Compound & Space group & System & Method & Remark & Result & experiment \\
\hline
Cd1 Mn1 Se1 Te1 & No. 160 & - & GGA-PBEsol & not the ground state & cell parameter a 4.355 angstrom; c lattice constant 21.07 angstrom; calculated density 5.383 g/cm³; average nearest-neighbor distance 2.618 angstrom; minimum distance between any two atoms 2.579 angstrom & - \\
Ba5 Si3 & No. 130 & Ga-for-Si substitution (GaSi) (next to 1 Si), 1 out of 12 & r²SCAN & - & cell parameter a 8.524 angstrom; c lattice constant 16.58 angstrom; mean dopant–nearest-neighbour distance 2.489 angstrom; relative change in volume per atom 0.237 % & - \\
Bi2 Br3 I3 & No. 8 & - & PBE+D3(BJ) & - & cell parameter a 7.313 angstrom; b 12.73 angstrom; c lattice constant 6.771 angstrom; calculated density 5.473 g/cm³; average nearest-neighbor distance 2.961 angstrom; lattice angle β of the conventional cell 91.93 ° & - \\
N1 V1 & No. 194 & O-for-N substitution (O$_\text{N}$), 5.56% O-doped & r²SCAN & - & cell parameter a 2.756 angstrom; c lattice constant 5.176 angstrom; average of the 6 shortest interatomic distances from the doping site 2.089 angstrom; relative change in volume per atom 0.190 % & - \\
Ag1 P2 & No. 14 & - & GGA-PBEsol & - & cell parameter a 6.146 angstrom; b 5.025 angstrom; c lattice constant 7.768 angstrom; calculated density 5.131 g/cm³; average nearest-neighbor distance 2.285 angstrom; lattice angle β of the conventional cell 113.6 ° & a = 6.217, b = 5.059, c = 7.806 Å (on the paper's own axes), density = 5.01 g/cm³ \\
Mo1 S1 Se1 & No. 187 & N-for-S substitution (NS), 25% N-doped & PBE+D3(BJ) & - & cell parameter a 3.180 angstrom; c lattice constant 12.11 angstrom; average of the 3 shortest interatomic distances from the doping site 2.056 angstrom; relative change in volume per atom -4.315 % & - \\
WSiGe & Pmmn & Re substituting for W (next to 6 Ge and 4 Si), 1 in 8 & GGA-PBE & - & cell parameter a 3.276 angstrom; b 8.058 angstrom; c lattice constant 6.593 angstrom; average of the 10 shortest interatomic distances from the doping site 2.697 angstrom; relative change in volume per atom -0.295 % & - \\
Al1 As4 Ga4 P1 & No. 8 & - & GGA-PBE & - & cell parameter a 6.975 angstrom; b 4.028 angstrom; c lattice constant 16.59 angstrom & - \\